formula  space group  method  volume [Å³ per atom]  lab value
Au$_{3}$In$_{4}$RhSr$_{2}$  P$\bar{4}$m2, #115  r2SCAN  24.2  -
Au$_{2}$BaMg$_{4}$  P4$_{2}$/mnm, #136  r2SCAN  23.9  -
Mg2ZnAl  Pmmm  r2SCAN  18.2  -
F$_{4}$V  P2$_{1}$/c, #14  r2SCAN+U+rVV10  12.1  volume = 12.83 Å³/atom (diffraction)